First-principles data

Calculations on Mn₃Cr₅Fe₃Si₅ (R3m) with PET-OMat-S (machine-learned potential) yield an average volume per atom of 11.4 Å³ per atom.
Calculations on CaAg₆Sn₂ (P4/mmm) with DFT (r2SCAN) yield an average volume per atom of 21.4 Å³ per atom.
Calculations on Ag₈Pb (I4/mmm) with DFT (r2SCAN) (remark: doubtful: the k-mesh, or the interpolation on it, may be too coarse) yield an average nearest-neighbor distance of 2.875 Å, a lattice parameter a of 8.989 Å and a c of 4.115 Å.
Calculations on Sr₂GeTe₄ (P2₁/m) with DFT (r2SCAN) yield a ΔHf of -1.12 eV atom⁻¹.
With LAK, we obtain for Ba₂SrIrSe₆ (Fm-3m) an average DOS within approximately ±0.2 eV of the Fermi level of 1.401 states/eV per atom.
Calculations on Mo₄CoRh (F-43m) with MS-B86bl yield a ΔHf of 0.43 eV atom⁻¹.
With PET-OMat-S (machine-learned potential), we obtain for Hf₂NiRh (P4/mmm) an average volume per atom of 16.7 Å³ per atom.
With DFT-LDA, we obtain for wurtzite gallium monophosphide (applied [1-100]–[0001] shear of +4.5%) (remark: doubtful) a conduction-band effective mass of 0.29 m_e. Experiment gives GaP (F-43m) an electron mass of 0.25 m_e (n-type, cyclotron mass, B along [100], pulsed-field cyclotron resonance).
Calculations on IrS2 (R-3m) with HSE06+D3(BJ) yield a mean Fermi velocity ⟨vF⟩ of 3.507 10⁵ m/s.
With SG4, we obtain for Hf₃CoBi (P2₁/m) an average volume per atom of 20.2 Å³ per atom.
With SevenNet-0 (machine-learned potential), we obtain for Li3MgRe2Pd18 (I4mm) a lowest q = 0 optical phonon frequency ν_opt (minus sign if imaginary) of -31.47 cm-1.
With PET-OMat-S (machine-learned potential), we obtain for PtInGa (P4/nmm) (remark: without LO-TO splitting) a highest optical phonon frequency at Γ of 171 cm-1.
With DFT-LDA, we obtain for HfCuSn (P6₃/mmc) (remark: doubtful: the k-mesh, or the interpolation on it, may be too coarse) an average DOS within approximately ±0.2 eV of the Fermi level of 0.359 states/eV per atom.
Calculations on CTe2 (Pbcn) with rVV10 (remark: doubtful) yield a conduction-band effective mass of 0.59 m_e.
With DFT (r2SCAN), we obtain for D024 HfPd₃ a lowest q = 0 optical phonon frequency ν_opt (minus sign if imaginary) of 66.88 cm-1.
With DFT (r2SCAN), we obtain for UPdCu₄ (F-43m) an average volume per atom of 14.1 Å³ per atom.
Calculations on MnFeGa (Pnma) with DFT (r2SCAN) yield an average DOS within approximately ±0.4 eV of the Fermi level of 0.405 states/eV per atom, a spin polarization near the Fermi level of -28.71 %, a VRH shear modulus G of 70.66 GPa, a VRH-averaged elastic modulus E of 178.4 GPa, a maximum atom-resolved spin moment of 3.458 μB and a ν (Hill average) of 0.263.
Calculations on 1T-VSeS (P3m1) with DFT-LDA yield an average DOS within approximately ±0.2 eV of the Fermi level of 0.749 states/eV per atom and a mean Fermi velocity ⟨vF⟩ of 3.127 10⁵ m/s.
Calculations on C₄H₁₀N₄O₂ (P-1) (pressurized to 1 GPa) with HSE06+D3 (remark: doubtful: the cells may differ in a second way, such as a distortion that only some of them made, so their differences needn't come from the stated change) yield a length of lattice vector b of 7.788 Å and a c of 8.776 Å. Experiment gives C4H10N4O2 (P-1) a = 5.112, b = 7.944, c = 9.247 Å (295 K, X-ray diffraction, on the paper's own axes).
With DFT (PBEsol), we obtain for Cr₄TiC₅ (R-3m) a net spin moment of 0.37 μB per atom.
With evGW0@r2SCAN, we obtain for SbS₂ (C2/m) (+3% (001) biaxial strain) a calculated Eg^dir of 1.679 eV.
Calculations on Bi₂Sb₄SeTe₈ (Cm) with GW (G0W0 from r2SCAN) yield a calculated Eg of 0.57 eV.
Calculations on ZrMnO₄ (P2₁/c) (pressurized to 3 GPa) with AK13 yield a calculated Eg^dir of 1.340 eV.
With hybrid DFT (HSE06), we obtain for TiRuCoAl (Pmmm) a ΔHf of -0.74 eV atom⁻¹.
With DD-PBE0, we obtain for C₇H₅P (Pc) (in the unit cell of C₇H₅As) a calculated Eg of 5.24 eV.
Calculations on C₈H₈N₂S₂ (C2/c) (pressurized to 3 GPa) with rVV10 yield an average volume per atom of 9.3 Å³ per atom.
Calculations on zircon-type lutetium vanadate (I4₁/amd) (-1.5% (001) biaxial strain) with PET-MAD-S 1.6 (machine-learned potential) yield an average volume per atom of 12.5 Å³ per atom. Measurements on unstrained LuVO4 (I41/amd) find a volume of 12.80 Å³/atom (298 K, diffraction).
With DFT (PBEsol), we obtain for Ag₂MnGaSe₄ (Aem2) a net spin moment of 0.51 μB per atom.
Calculations on Fe₁₂Al₃Ga (Imm2) (ferromagnetic configuration) with DFT (PBEsol) yield an average DOS within approximately ±0.4 eV of the Fermi level of 0.878 states/eV per atom, a spin polarization near the Fermi level of -10.57 % and a maximum atom-resolved spin moment of 2.149 μB.
With DFT (r2SCAN), we obtain for Li₈Cu (I4/mmm) (-2% (100) biaxial strain) a calculated Eg of 0.00 eV.
With PET-OMat-S+D3(BJ) (machine-learned potential), we obtain for RbK₂Cu₃P₂ (R-3m) (uniaxial strain ∥ [11-20]: +2.25%) an average volume per atom of 22.8 Å³ per atom.
Calculations on Ge₅Si₂ (R3m) (pressurized to 3 GPa) with DFT (PBEsol) yield a conduction-band effective mass of 0.25 m_e.